TlSe-type TlInS2, gap: HSE06, wavelength: 589, thickness: 500
functional: HSE06, changed by as much as spin-orbit coupling changes PBE's
calculated E_gap with SO coupling: 1.28 eV
observed: TlInS2 (layered, C2/c): band gap 2.28 eV (fundamental absorption edge)

Ca6 O30 Si7 Sn5 (P-1, no. 2)
functional: r2SCANh
calculated E_gap with SO coupling: 5.21 eV
decomposition energy (negative if stable): 15 meV per atom

Hf8 La5 Lu3 O28 (Pm, no. 6)
functional: r2SCANh
calculated E_gap with SO coupling: 5.45 eV
density: 8.75 g/cm³
decomposition energy (negative if stable): 42 meV per atom

Ra2 S4 Si1 (Pnma, no. 62)
functional: r2SCANh
calculated E_gap with SO coupling: 4.30 eV

At4 Be1 In2 (P21, no. 4), gap: HSE06, wavelength: 589, thickness: 500
functional: HSE06, changed by as much as spin-orbit coupling changes PBE's
calculated E_gap with SO coupling: 1.93 eV

Au3 I6 Ir1 (P312, no. 149), gap: HSE06, wavelength: 589, thickness: 500
functional: HSE06, changed by as much as spin-orbit coupling changes PBE's
calculated E_gap with SO coupling: 2.10 eV

Cs1 O1 Rb1 (C2/m, no. 12), gap: HSE06, wavelength: 589, thickness: 500
functional: HSE06 (with r2SCAN's spin-orbit coupling added)
calculated E_gap with SO coupling: 2.09 eV
calculated offset of the smallest direct gap above the band gap in the presence of spin-orbit interaction: 0.02 eV

B3 Bi1 O3 S3 (R3, no. 146), temperature: 300, carriers: electrons, doping: 19
functional: r2SCAN's bands with HSE06+D3's correction to the gap (with spin-orbit coupling)
calculated E_gap with SO coupling: 1.54 eV

α-PbF2, gap: HSE06, wavelength: 589, thickness: 500
functional: HSE06, changed by as much as spin-orbit coupling changes PBE's
calculated E_gap with SO coupling: 5.21 eV
observed: PbF2 (CaF2 type, Fm-3m): band gap 5.0 eV (approximate)

Bi1 Rh1 Zr1 (F-43m, no. 216), gap: HSE06, wavelength: 589, thickness: 500
functional: HSE06, changed by as much as spin-orbit coupling changes PBE's
calculated E_gap with SO coupling: 1.28 eV

Cl3 Ir1 Te6 (R-3c, no. 167), gap: HSE06, wavelength: 589, thickness: 500
functional: HSE06, changed by as much as spin-orbit coupling changes PBE's
calculated E_gap with SO coupling: 1.36 eV